First-principles data

Task: estimate the DFT (r2SCAN) result for the (010) surface of MgZn2O3 in Imm2 (4.8 Å film).
Answer: calculated electronic band gap 2.30 eV
In the lab, MgZn2O3 (alloy, P63mc) shows a band gap of 3.99 eV (film, optical transmission).

Task: estimate the DFT (LDA) result for monoclinic Na2ZnSnO4 in C2/m.
Answer: calculated electronic band gap 1.73 eV

Task: estimate the PBEsol+D3(BJ) result for trigonal HgZnSeTe in P3m1.
Answer: calculated electronic band gap 0.00 eV

Q: What does PW91 give for a slab model of the (110) surface of ordered Sc0.5In0.5N (~9 Å thick ({100} of the parent cubic lattice), outermost Sc replaced by Y)?
A: The calculated electronic band gap is 0.00 eV.

Task: estimate the HSE06@PBE result for hexagonal lanthanum sesquioxide in P-3m1.
Answer: calculated electronic band gap 5.73 eV
Measurements on it find a band gap of 6.0 eV.

Task: estimate the DFT (LDA) result for the orthorhombic Mg2ZnO3(001) surface in Immm (13.6 Å thick film).
Answer: calculated electronic band gap 1.23 eV

Q: What does DFT-PBEsol give for the rhombohedral MgZrN2(11-20) surface in R-3m (4.8 Å thick film)?
A: The calculated electronic band gap is 0.00 eV.

Task: estimate the DFT-PBEsol result for the (11-20) surface of Pb2CGe in R3m (4.1 Å film).
Answer: calculated electronic band gap 0.45 eV

Q: What does hybrid DFT (HSE06) give for BiSb3Se2Te4 in Cm (remark: doubtful: the gap is so narrow that the bands may be crossed or inverted)?
A: The calculated electronic band gap is 0.06 eV.

Task: estimate the DFT-PBEsol result for the (11-20) surface of MgZnO2 in P3m1 (4.9 Å film).
Answer: calculated electronic band gap 2.28 eV
Experiment gives Mg0.5Zn0.5O (alloy) a band gap of 4.5 eV (film).

Task: estimate the DFT-PBE result for the (11-20) surface of Si2CGe in P3m1 (6.9 Å film) (remark: doubtful: the gap is so narrow that the bands may be crossed or inverted).
Answer: calculated electronic band gap 0.12 eV

Q: What does DFT (LDA) give for the tetragonal Ti2CO2(100) surface in I-4m2 (9.8 Å thick film) (remark: doubtful: the gap is so narrow that the bands may be crossed or inverted)?
A: The calculated electronic band gap is 0.14 eV.

Q: What does HSE06@PBE give for tetragonal GeF2 (germanium(II) fluoride) in P41212?
A: The calculated electronic band gap is 5.04 eV.

Q: What does GLLB-SC give for the CuPt-ordered Ga0.5Al0.5As(11-20) surface (8.1 Å thick film)?
A: The calculated electronic band gap is 2.12 eV.

Task: estimate the DFT-PBEsol result for the (11-20) surface of MgHgSe2 in R3m (6.4 Å film).
Answer: calculated electronic band gap 1.44 eV

Q: What does DFT-PBEsol give for the wurtzite aluminium nitride(10-10) surface in P63mc (5.4 Å thick film)?
A: The calculated electronic band gap is 2.54 eV.
Measurements on bulk AlN (wurtzite, P63mc) find a band gap of 6.2 eV (298 K).

Task: estimate the HSE06@PBE result for the rhombohedral InAlSe3(11-20) surface in R3c (6.6 Å thick film).
Answer: calculated electronic band gap 1.54 eV

Task: estimate the rVV10 result for a sheet of ZnI2 in P42/nmc (1 layer).
Answer: calculated electronic band gap 2.48 eV
In the lab, bulk ZnI2 (I41/acd) shows a band gap of 4.75 eV.

Task: estimate the DFT (r2SCAN) result for B1 indium mononitride.
Answer: calculated electronic band gap 0.42 eV
In the lab, InN (wurtzite, P63mc) shows a band gap of 0.7 eV (298 K, approximate).

Q: What does hybrid DFT (HSE06) give for an ultrathin sheet of Ge4S4Te3Se?
A: The calculated electronic band gap is 0.00 eV.

Q: What does DFT (r2SCAN) give for the CuPt-type In0.5Al0.5P(11-20) surface (8.1 Å thick film)?
A: The calculated electronic band gap is 1.79 eV.
Experimentally, In0.5Al0.5P (alloy, F-43m) has a smallest direct gap of 2.61 eV (film, 6e+17 carriers per cm³, p-type cladding layer in laser structure, photoreflectance).

Task: estimate the DFT-PBEsol result for orthorhombic VB2 (vanadium diboride) in Cmmm.
Answer: calculated electronic band gap 0.00 eV
Experimentally, VB2 (P6/mmm) has a band gap of 0 eV (a metal, no gap).

Q: What does DFT-PBE give for the trigonal CaZn2Sb2(10-11) surface in P-3m1 (3.5 Å thick film)?
A: The calculated electronic band gap is 0.74 eV.
In the lab, bulk CaZn2Sb2 (P-3m1) shows a band gap of 0.26 eV (polycrystal, thermal gap from the Seebeck maximum).

Task: estimate the DFT-PBE result for the tetragonal KMgBi(100) surface in P4/nmm (12.2 Å thick film).
Answer: calculated electronic band gap 0.44 eV
When bulk KMgBi (P4/nmm) is measured, the band gap is 0.02 eV (single crystal, 5.2 K, scanning tunnelling spectroscopy).

Task: estimate the mBJ result for monoclinic SnSi2O6 in C2/c.
Answer: calculated electronic band gap 4.57 eV

Task: estimate the DFT-PBE result for a slab model of the (111) surface of Nb (columbium) (roughly 10 Å in thickness, outermost Nb sites occupied by Au).
Answer: calculated electronic band gap 0.00 eV

Q: What does DFT-PBEsol give for the trigonal GaAlB2N4(11-20) surface in P3m1 (4.3 Å thick film)?
A: The calculated electronic band gap is 1.57 eV.

Q: What does DFT-PBE give for the zinc blende mercury(II) selenide(110) surface in F-43m (6.6 Å thick film)?
A: The calculated electronic band gap is 0.64 eV.
Measurements on bulk HgSe (F-43m) find a band gap of 0.0 eV (zero-gap material).

Q: What does hybrid DFT (HSE06) give for YScCl6 in R3?
A: The calculated electronic band gap is 5.49 eV.

Task: estimate the hybrid DFT (HSE06) result for an ultrathin sheet of ordered HfSe0.5S1.5.
Answer: calculated electronic band gap 1.71 eV

Q: What does HSE06@PBE give for the tetragonal BeZnO2(110) surface in I-42d (4.5 Å thick film)?
A: The calculated electronic band gap is 4.56 eV.

Q: What does PBE0@PBE give for tetragonal ordered Si0.5Ge0.5 in I-4m2?
A: The calculated electronic band gap is 1.59 eV.
Experiment gives Si0.5Ge0.5 (alloy, amorphous) an optical gap of 1.43 eV (film, hydrogenated a-Si,Ge:H, about 50 at.% Ge, magnetron sputtered, Tauc plot).